According to r2SCAN, Sr3Pd8Bi in R3m has a volume per atom of 20.0 Å^3/atom.
Experiment gives KAg3Te2 (C2/m) a volume of 27.66 Å³/atom (diffraction). According to r²SCAN+rVV10, monoclinic KAg3Te2 in No. 12 has a volume per atom of 27.1 Å^3/atom.
At the r2SCAN level, orthorhombic LaPd7Zn5 in No. 44 shows a volume per atom of 15.7 Å^3/atom.
At the r2SCAN level, tetragonal ScHfBi in No. 139 shows a volume per atom of 23.9 Å^3/atom.
According to r2SCAN, rhombohedral Pa2O4Se in No. 166 has a volume per atom of 14.3 Å^3/atom.
At the r²SCAN+rVV10 level, orthorhombic NaLaUS4 in No. 74 shows a volume per atom of 29.1 Å^3/atom.
According to r2SCAN, Cu3InSe4 in I-42m has a volume per atom of 22.2 Å^3/atom.
According to r2SCAN, Sr3Zn9In2 in Immm has a volume per atom of 21.1 Å^3/atom.
According to r2SCAN, orthorhombic Sr3Pt3Zn2 in No. 63 has a volume per atom of 23.1 Å^3/atom.
According to r2SCAN, orthorhombic Y5Rh2Ir in No. 55 has a volume per atom of 24.2 Å^3/atom.
According to r²SCAN+U, Na2GaMoF8 in Cmmm has a volume per atom of 13.2 Å^3/atom.
At the r2SCAN level, NiPdZn2 in Fm-3m shows a volume per atom of 12.8 Å^3/atom.
According to r2SCAN, Sr2Rh9B6 in P6/mmm has a volume per atom of 13.8 Å^3/atom.
At the r²SCAN+U level, trigonal Ac3CuMn2O9 in No. 164 shows a volume per atom of 12.2 Å^3/atom.
At the r2SCAN level, rhombohedral KLi6RuO6 in No. 166 shows a volume per atom of 9.7 Å^3/atom.
At the r²SCAN+U level, monoclinic Li4MnCr3O8 in No. 12 shows a volume per atom of 8.8 Å^3/atom.
According to r2SCAN, hexagonal LuHS in No. 187 has a volume per atom of 14.0 Å^3/atom.
At the r²SCAN+rVV10 level, rhombohedral AmSI in No. 166 shows a volume per atom of 32.4 Å^3/atom.
According to r²SCAN+U, rhombohedral NaLi2NpBr6 in No. 146 has a volume per atom of 28.6 Å^3/atom.
According to r²SCAN+rVV10, YHBr2 in R3m has a volume per atom of 22.1 Å^3/atom.
At the r²SCAN+rVV10 level, triclinic Cs2P in No. 2 shows a volume per atom of 53.6 Å^3/atom.
At the r²SCAN+U level, trigonal LiPbCrCl6 in No. 163 shows a volume per atom of 24.2 Å^3/atom.
According to r2SCAN, Mg4NiRh in P4/mmm has a volume per atom of 16.7 Å^3/atom.
According to r²SCAN+rVV10, NaHgScCl6 in P-31c has a volume per atom of 25.1 Å^3/atom.